Computed values

HSE06 run on high-pressure clinoenstatite (MgSiO3) [C2/c], C substituting for Si, 1 in 8 finished: substitution energy = 6.13 eV
PBEsol run on ScPt₂Zn [No. 194], neutral interstitial Sc (Scᵢ), 32-atom simulation cell finished: density of states within about 0.4 eV of the Fermi level = 0.411 states/eV per atom
HISS+SOC run on Pb₂SSe(110) [No. 141], slab thickness = 10.6 Å finished: electron affinity = 4.78 eV
TPSS run on HfSiC₂ [No. 115] finished: computed gap between filled and empty levels = 0.000 eV
r2SCAN run on MgZn₃O₄(010) [No. 11], slab thickness = 4.5 Å (remark: doubtful: the gap is so narrow that the bands may be crossed or inverted) finished: computed band gap = 0.05 eV; vs measured: Mg0.25Zn0.75O (alloy, wurtzite, P63mc): band gap = 3.8 eV (film, 300 K, optical absorption)
PBEsol run on Hg₂Zn₂STe₃(010) [No. 8], slab thickness = 6.5 Å finished: computed smallest direct gap = 1.419 eV
PBEsol+DMFT run on D03 Fe3Ga [Fm-3m], Zn substituting for Ga, 1 in 8 finished: largest lasting moment of a d shell in the paramagnet = 2.352 μB, largest instantaneous moment of a d shell = 2.629 μB
r2SCAN run on ZnIn₂VO₆ [No. 1], neutral vacancy on the In sublattice (v_In) (site 1 of 2), 30-atom supercell, referenced to the pure elements finished: formation energy = 2.68 eV
PET-MAD-S 1.6+D3(BJ) (machine-learned potential) run on KBr3 [R-3m] finished: formation energy = -1.17 eV per atom
HSEsol run on RhAuIn₄(101) [No. 123], slab thickness = 3.7 Å (remark: doubtful) finished: work function = 4.01 eV
PBEsol run on CsCl-type CaHg, Ga incorporated on the Hg sublattice (GaHg), substitution level 1/16 finished: substitution energy = 0.33 eV
MACE-MPA-0 (machine-learned potential) run on Mn₂FeGa [No. 225] finished: formation energy = -0.07 eV per atom
HSE06 run on Nb₅Co₅RuPt [No. 44] (remark: doubtful: it includes the strain energy of another functional's geometry) finished: formation energy = -0.28 eV per atom
r2SCAN run on CuGePSe [No. 160], neutral vacancy on the Ge sublattice (VGe), 28-atom supercell, referenced to the pure elements finished: formation energy = 1.91 eV
r2SCAN run on CuInSn [No. 166], neutral H in an interstitial position (Hᵢ), 24-atom simulation cell finished: largest shift of a host atom = 0.239 Å
r2SCAN run on tetragonal CeNbO₄(001), slab thickness = 11.2 Å finished: computed band gap = 0.36 eV; vs measured: CeNbO4 (C2/c): optical gap = 3.25 eV (from a fit with excitons, not a Tauc plot, at room temperature, by diffuse reflectance, on a powder)
PET-MAD-S 1.6 (machine-learned potential) run on LaZrGe [No. 139], Sn incorporated on the Ge sublattice (SnGe), substitution level 1/10 finished: substitution energy = 0.30 eV
r2SCAN run on SnSi3O8 [P3] finished: formation energy = -2.63 eV per atom
PBEsol run on CsTlI4 [P21/c] finished: formation energy = -0.92 eV per atom
OFR2 run on Sc₅Ag₄In [No. 123] finished: density of states within about 0.2 eV of the Fermi level = 0.767 states/eV per atom
HISS run on Pd₅In [No. 155], neutral vacancy on the In sublattice (VIn), 24-atom simulation cell finished: density of states within about 0.4 eV of the Fermi level = 0.784 states/eV per atom
r2SCAN run on ScInN₂ [No. 15], neutral interstitial N (Nᵢ), 32-atom simulation cell finished: largest shift of a host atom = 0.642 Å
PBEsol run on Ta₂NiGe(001) [No. 11], slab thickness = 13.1 Å finished: work function = 4.00 eV
r2SCAN run on Zr₄TiSn₃O₁₆ [No. 25] (remark: doubtful: the cell and its end members may not have kept one structure) finished: energy of mixing from ZrTiO4 and ZrSnO4 in the Pmma structure = 1.772 meV/atom
r2SCAN run on Mg2NiBr6 [C2/m], Cl substituting for Br (next to 2 Mg and 1 Ni), 1 in 18 finished: net spin moment of the cell = 6 μB, largest spin moment on one atom = 1.565 μB
r2SCAN run on CoCuAl [No. 216], Zn incorporated on the Cu sublattice (ZnCu), substitution level 1/8 (remark: doubtful) finished: substitution energy = -1.64 eV
HISS run on K₂MnHgCl₆(110) [No. 2], slab thickness = 7.2 Å (remark: not the ground state; doubtful: it includes the strain energy of another functional's geometry) finished: surface energy = 0.06 J/m²
LDA run on MgMnRhPt(110) [No. 216], slab thickness = 4.3 Å finished: work function = 4.52 eV
HISS+SOC run on Hg₂Zn₃S₄Se(100) [No. 119], slab thickness = 3.9 Å finished: computed band gap = 3.09 eV
PBEsol run on RbNaCuAs [Ama2] finished: bulk modulus = 24 GPa
r2SCAN run on BaNb₅O₈ [No. 83], neutral vacancy on the Nb sublattice (VNb) (5-fold site), 28-atom simulation cell finished: mean outward shift of the defect site's first shell of neighbours = 0.108 Å, largest shift of a host atom = 0.218 Å
r2SCAN run on Ca2PtAl3 [P63/mmc], neutral B interstitial, 36-atom cell finished: largest shift of a host atom = 0.339 Å